* α-cristobalite GeO2 [P41212]: PET-OMat-S (machine-learned potential) atomic volume 15.7 Å^3/atom [measured: GeO2 (P42/mnm): volume 9.26 Å³/atom (diffraction)]
* FeRu3Zn2Si2 [I4mm, no. 107]: MACE-MPA-0 (machine-learned potential) atomic volume 13.0 Å^3/atom